{"formula": "MnFe5Ni4", "sg": "P4mm", "case": "(110) surface, 6.9 Å film", "xc": "SOGGA", "calculated E_gap [eV]": 0.00}
{"formula": "(010) InAl4As2Sb3 surface", "sg": "Cm, monoclinic", "case": "8.5 Å film", "xc": "PBEsol", "calculated E_gap [eV]": 0.82}
{"formula": "MgLaPd2Zn", "sg": "I-4m2", "xc": "HSE06", "calculated E_gap [eV]": 0.00}
{"formula": "(010) BaPd2Al5 surface", "sg": "Immm, orthorhombic", "case": "14.6 Å film", "xc": "BEEF-vdW", "calculated E_gap [eV]": 0.00}
{"formula": "(100) Ti2Pd3 surface", "sg": "Cmcm, orthorhombic", "case": "14.1 Å film", "xc": "HSE06", "calculated E_gap [eV]": 0.00}
{"formula": "(110) Ru2RhAl3 surface", "sg": "P4/mmm, tetragonal", "case": "8.4 Å film", "xc": "HSE06", "calculated E_gap [eV]": 0.00}
{"formula": "(11-20) InAl3PAs3 surface", "sg": "R3m, rhombohedral", "case": "6.1 Å film", "xc": "LDA", "calculated E_gap [eV]": 0.47}
{"formula": "CaAl2Si2-type BaMg2As2", "xc": "PBEsol", "calculated E_gap [eV]": 1.05}
{"formula": "(110) Pt3Au surface", "sg": "Pmmm, orthorhombic", "case": "9.1 Å film", "xc": "HSE06", "calculated E_gap [eV]": 0.00}
{"formula": "SiBiTe3", "sg": "R-3, rhombohedral", "case": "sheet, 2 layers", "xc": "r2SCAN+D3(BJ)", "calculated E_gap [eV]": 1.41, "measured": "bulk SiBiTe3 (R-3): band gap = 0.25 eV (infrared absorption edge)"}
{"formula": "Ba6Pd2Zn", "case": "(11-20) film, about 8 Å thick (on the ordered crystal's own axes)", "xc": "HSE12+SOC", "calculated E_gap [eV]": 0.00}
{"formula": "beta-MoB", "sg": "Cmcm", "case": "(100) surface, 6.3 Å film", "xc": "r²SCAN", "calculated E_gap [eV]": 0.00, "measured": "bulk MoB (β, Cmcm): band gap = 0 eV (metallic, no gap)"}
{"formula": "BaScAu", "sg": "P4/nmm", "case": "(101) surface, 12.1 Å film", "xc": "HSE03+SOC", "calculated E_gap [eV]": 0.00}
{"formula": "LaRhPdSi2", "sg": "I-4m2, tetragonal", "xc": "r2SCAN-L", "calculated E_gap [eV]": 0.00}
{"formula": "Li2RhAl", "sg": "F-43m, cubic", "xc": "PBEsol+DMFT", "calculated E_gap [eV]": 0.00}
{"formula": "(11-20) HfN surface", "sg": "P63/mmc, hexagonal", "case": "4.7 Å film", "xc": "HSE06", "calculated E_gap [eV]": 0.00, "measured": "bulk HfN (Fm-3m): band gap = 0 eV (a metal, no gap)"}
{"formula": "PdPb2", "case": "(100) film, about 14 Å thick", "xc": "LDA", "calculated E_gap [eV]": 0.00}
{"formula": "(100) BaPd2GeAs surface", "sg": "I4/mmm, tetragonal", "case": "6.6 Å film", "xc": "PBEsol", "calculated E_gap [eV]": 0.00}
{"formula": "Cu2GeSeTe2", "sg": "Imm2", "case": "(100) surface, 4.2 Å film", "xc": "PBEsol", "calculated E_gap [eV]": 0.59}
{"formula": "SnTeS4", "sg": "Pmn21, orthorhombic", "case": "sheet, 2 layers", "xc": "HISS", "calculated E_gap [eV]": 1.54}
{"formula": "(101) Pd4As surface", "sg": "P-421c, tetragonal", "case": "7.6 Å film", "xc": "r2SCAN+SOC", "calculated E_gap [eV]": 0.00}
{"formula": "Rb2CuAuCl6", "sg": "I4/mmm, tetragonal", "xc": "N12-SX", "calculated E_gap [eV]": 1.41}
{"formula": "PbI2", "sg": "P3m1, trigonal", "case": "sheet, 2 layers", "xc": "HSE12", "calculated E_gap [eV]": 3.42, "measured": "PbI2 (R-3m): band gap = 2.98 eV (film, 1 layer, scanning tunnelling spectroscopy)"}
{"formula": "ZnSnPSb", "sg": "Cc", "xc": "HSE06", "calculated E_gap [eV]": 0.91}
{"formula": "InSiTe3", "sg": "P-31m", "xc": "r2SCAN+D3(BJ)", "calculated E_gap [eV]": 0.67}
{"formula": "(10-10) YO surface", "sg": "R-3m, rhombohedral", "case": "10.3 Å film", "xc": "PBEsol", "calculated E_gap [eV]": 0.00}
{"formula": "ε1-Cu3Ge", "sg": "Pmmn, orthorhombic", "xc": "r2SCAN-L", "calculated E_gap [eV]": 0.00}
{"formula": "Ta5Mn4Fe", "sg": "P4/mmm", "case": "(110) surface, 6.4 Å film", "xc": "r²SCAN", "calculated E_gap [eV]": 0.00}
{"formula": "Cu4In3Sn3Sb2", "sg": "Cm, monoclinic", "xc": "HSEsol", "calculated E_gap [eV]": 0.00}
{"formula": "Au4AgSn", "case": "(010) film, about 13 Å thick (on the ordered crystal's own axes), with In for the outermost Au", "xc": "r²SCAN", "calculated E_gap [eV]": 0.00}
{"formula": "(001) VNbO4 surface", "sg": "C2/m, monoclinic", "case": "18.7 Å film", "xc": "GAM", "calculated E_gap [eV]": 0.00}
{"formula": "(10-10) V4Cr2Mn3 surface", "sg": "P-3m1, trigonal", "case": "13.9 Å film", "xc": "HSE06", "calculated E_gap [eV]": 0.00}